Simulation summary

LaNi2P2 (I4/mmm, #139) (+2% biaxial strain in the (001) plane) was studied in hybrid DFT (HSE06), where its DOS within ~0.2 eV of EF equals 0.294 states/eV per atom.
Within optB88-vdW, Mo2RuCu (P4mm) is found to have a DOS within ~0.2 eV of EF of 1.050 states/eV per atom and a Fermi velocity averaged over the Fermi surface of 2.572 10⁵ m/s.
Within SCAN+rVV10, RbNaCdF6 (P312, #149) is found to have a DOS within ~0.2 eV of EF of 1.208 states/eV per atom.
CGeSi4 (P3m1, #156) was studied in hybrid DFT (HSE06), where its DOS within ~0.2 eV of EF equals 0.035 states/eV per atom.
Zr2CSb (P63/mmc, #194) was studied in HISS, where its DOS within ~0.2 eV of EF equals 0.406 states/eV per atom.
Within vdW-DF-C09, Cu2HgPbS4 (I-42m, #121) is found to have a DOS within ~0.2 eV of EF of 0.296 states/eV per atom.
CoPd2Si6 (P-3m1, #164) was studied in TM, where its DOS within ~0.2 eV of EF equals 0.187 states/eV per atom.
Nb3WSn2 (Amm2, #38) was studied in DFT (PBEsol), where its DOS within ~0.2 eV of EF equals 0.534 states/eV per atom, its isotropic shear modulus μ (Hill approximation) equals 86.98 GPa, its VRH-averaged elastic modulus E equals 224.5 GPa, its VRH Poisson's ratio equals 0.290, its longitudinal sound velocity vl (polycrystalline) equals 5.263 km s⁻¹ and its polycrystalline shear wave velocity equals 2.861 km s⁻¹.
In experiments on unstrained Ti3Cu4 (I4/mmm), the ordered moment is 0.17 μB (single crystal, for Ti, 5 K, single-crystal neutron diffraction). Within PBEsol+SOC, Ti3Cu4 (I4/mmm, #139) (+2% biaxial strain in the (001) plane) is found to have a DOS within ~0.2 eV of EF of 0.545 states/eV per atom, a highest spin moment of any atom of 0.242 μB and a largest magnitude of the atomic orbital moment μL of 0.003 μB.
IrAl2 (Immm, #71) (on the lattice of NiAl2) was studied in r²SCAN-L, where its DOS within ~0.2 eV of EF equals 0.310 states/eV per atom and its Fermi velocity averaged over the Fermi surface equals 5.610 10⁵ m/s.
Within DFT (r2SCAN), La2PtNiZn4 (Amm2, #38) (on the lattice of La2PtAuZn4) is found to have a DOS within ~0.2 eV of EF of 0.515 states/eV per atom.
Ta3Cr (P4/mmm) (on the lattice of Ta3W) was studied in PBEsol+SOC, where its DOS within ~0.2 eV of EF equals 1.434 states/eV per atom and its highest spin moment of any atom equals 0.000 μB.
Within mBEEF, Ta2Si (P-3m1, #164) (-1% biaxial strain in the (10-10) plane) is found to have a DOS within ~0.2 eV of EF of 0.399 states/eV per atom, a Fermi velocity averaged over the Fermi surface of 5.493 10⁵ m/s, a strain energy of 1.081 meV/atom and an average of the two in-plane principal stresses (tension taken as positive) of -1.139 GPa.
Within r²SCAN+rVV10, PdCuZn (I4mm, #107) is found to have a DOS within ~0.2 eV of EF of 0.323 states/eV per atom and a Fermi velocity averaged over the Fermi surface of 7.682 10⁵ m/s.
ZrNbRu (I4mm, #107) (on the lattice of TaNbRu) was studied in r²SCAN+SOC, where its DOS within ~0.2 eV of EF equals 0.410 states/eV per atom and its Fermi velocity averaged over the Fermi surface equals 6.262 10⁵ m/s.
FeB-type TiSi (Pnma) (+1.6% biaxial strain in the (100) plane) was studied in v2-sregTM, where its DOS within ~0.2 eV of EF equals 0.304 states/eV per atom.